Simulation summary

| crystal | space group | case | method | remark | result | measured |
|---|---|---|---|---|---|---|
| YAuCuSi2 (yttrium gold copper silicide) | I-4m2, tetragonal | - | PET-OMAD-S (machine-learned potential) | - | E_form -0.7 eV per atom | - |
| PdAgO3 (palladium silver oxide) | Cmmm, orthorhombic | neutral vacant O site (Va_O) (3-fold site), vs. pure elements, 30 atoms/cell | HSE06 | doubtful: it includes the strain energy of another functional's geometry | ΔEf 0.9 eV | - |
| Ni2SiO4 (nickel(II) orthosilicate) | Fd-3m, cubic | Li substitutional on Si (Li_Si), 1 of 4 replaced | HISS | - | calculated widest gap in the density of states around EF 2.347 eV; calculated energy gap between occupied and unoccupied states 0.000 eV; total spin moment ms of the cell 13 μB; maximum local spin moment 1.739 μB | - |
| TiNb4Ge3 (titanium niobium germanide) | I4/mcm, tetragonal | (101) face, film 11.2 angstroms in thickness | r²SCAN | - | work function 4.1 eV | - |
| UWB4 (uranium tungsten boride) | Cmmm, orthorhombic | Sr substitutional on U (Sr_U), 1 of 4 replaced | LDA | doubtful | total spin moment ms of the cell 1.508 μB | - |
| BaIrPdIn2 intermetallic | P4/nmm, tetragonal | - | r²SCAN | - | calculated E_gap 0.0 eV | - |
| BaLaAu4 | I-4m2 | (100) surface, 4.2 Å film | HSE06 | - | calculated E_gap 0.0 eV | - |
| Ba2BiTaO6 | R-3 | Ir substituting for Bi, 1 in 4 | optB88-vdW | doubtful: it includes the strain energy of another functional's geometry | substitution energy E_sub 2.3 eV | - |
| MgHgSe2 | Pmn21 | neutral O interstitial, 32-atom cell, from the pure elements | HSE06 | doubtful: it includes the strain energy of another functional's geometry | ΔEf -0.7 eV | - |
| LaRh2P2 (lanthanum rhodium phosphide) | P3221, trigonal | neutral P self-interstitial (P_i), vs. pure elements, 30 atoms/cell | r2SCAN+SOC | doubtful: it includes the strain energy of another functional's geometry | ΔEf 1.5 eV | - |
| MgHg2Te3 | Cc | (010) surface, 20.6 Å film | r²SCAN | - | ionization potential (IP) 5.3 eV | - |
| CaPtAs (calcium platinum arsenide) | P-6m2, hexagonal | (11-20) face, film 6.3 angstroms in thickness | LDA | - | electronic density of states near the Fermi level (within about 0.2 eV) 0.807 states/eV per atom | - |
| HfNiGe2 | P4/nmm | - | r²SCAN | - | electronic density of states near the Fermi level (within about 0.2 eV) 0.561 states/eV per atom; G_VRH 75.08 GPa; Hill-averaged Young's modulus 190.2 GPa; elastic tensor component C11 221.4 GPa; elastic tensor component C12 83.58 GPa; elastic tensor component C13 104.8 GPa | - |
| CsFeGaF6 | P312 | neutral O interstitial, 27-atom cell | optPBE-vdW | - | total spin moment ms of the cell 14 μB; maximum local spin moment 3.955 μB | - |
| Mg2Pt9Ni intermetallic | P4/mmm, tetragonal | Zn substitutional on Mg (Zn_Mg), 1 of 8 replaced | r²SCAN | - | electronic density of states near the Fermi level (within about 0.4 eV) 0.843 states/eV per atom; spin polarization near the Fermi level -13.54 % | - |
| CaTaN2 | R-3m | (10-10) surface, 4.5 Å film | r²SCAN | - | work function 3.0 eV | - |
| TaPd6Al | P4/mmm | neutral O interstitial, 32-atom cell | SOGGA11 | - | electronic density of states near the Fermi level (within about 0.4 eV) 0.315 states/eV per atom | - |
| Zn2Se3O | Pn-3m, cubic | - | LDA | - | electronic density of states near the Fermi level (within about 0.4 eV) 0.657 states/eV per atom | - |
| Pt4Cu5Al | P-1 | (100) surface, 8.4 Å film | r²SCAN | - | work function 4.9 eV | - |
| ordered MgSe0.5Te0.5 | I-42d, tetragonal | - | LDA | - | volume per atom 29 Å³/atom | - |
| Mg15Rh3CuHg2 | C2/m | - | r²SCAN | - | volume per atom 20 Å³/atom | - |
| Hf2TiSe4Te2 | C2/m, monoclinic | La substitutional on Hf (La_Hf), 1 of 6 replaced | r2SCAN+D3(BJ) | - | electronic density of states near the Fermi level (within about 0.4 eV) 0.242 states/eV per atom | - |
| RhCu2 intermetallic | P-3m1, trigonal | (0001) face, film 6.3 angstroms in thickness | HSE06 | doubtful: it includes the strain energy of another functional's geometry | surface formation energy 1.5 J/m2 | - |
| Ti2AlN (titanium aluminum nitride) | P63/mmc, hexagonal | Rh substitutional on Al (Rh_Al), 12.5% Rh doping | PBEsol | - | electronic density of states near the Fermi level (within about 0.4 eV) 0.462 states/eV per atom | - |
| SrCaCr2O8 (strontium calcium chromium oxide) | I-4m2, tetragonal | (100) face, film 3.7 angstroms in thickness | PBEsol | - | CBM depth below vacuum 4.2 eV | - |
| Hf4IrAs | P4/mcc | (101) surface, 8.4 Å film | HSE06 | doubtful: it includes the strain energy of another functional's geometry | surface formation energy 1.9 J/m2 | - |
| TiTe (titanium monotelluride) | I41md, tetragonal | neutral interstitial N atom (N_i), 36-site supercell | MS0 | - | calculated energy gap between occupied and unoccupied states 0.000 eV | - |
| PtPdTe4 | C2/m | (110) surface, 4.0 Å film | HISS | doubtful: it includes the strain energy of another functional's geometry | surface formation energy 0.5 J/m2 | - |
| Ta3TiVC5 (tantalum titanium vanadium carbide) | R3m, rhombohedral | Hf substitutional on Ta (Hf_Ta) (site 3 of 3), 1 of 12 replaced | TM | doubtful: it includes the strain energy of another functional's geometry | substitution energy E_sub -0.7 eV | - |
| melilite-type Be2Pr2GeO7 | - | - | r²SCAN | not the ground state | volume per atom 12 Å³/atom | volume = 11.87 Å³/atom (diffraction) |
| In3S4 (indium sulfide) | Fd-3m, cubic | - | r²SCAN | - | electronic density of states near the Fermi level (within about 0.4 eV) 0.329 states/eV per atom; G_VRH 10.64 GPa; Hill-averaged Young's modulus 30.23 GPa; elastic tensor component C11 70.48 GPa; elastic tensor component C12 59.69 GPa; elastic tensor component C44 16.73 GPa | - |
| Ca2Cu3NiAs4 | P-4m2 | Fe substituting for Cu (4-fold site), 1 in 12 | r²SCAN | - | substitution energy E_sub 0.0 eV | - |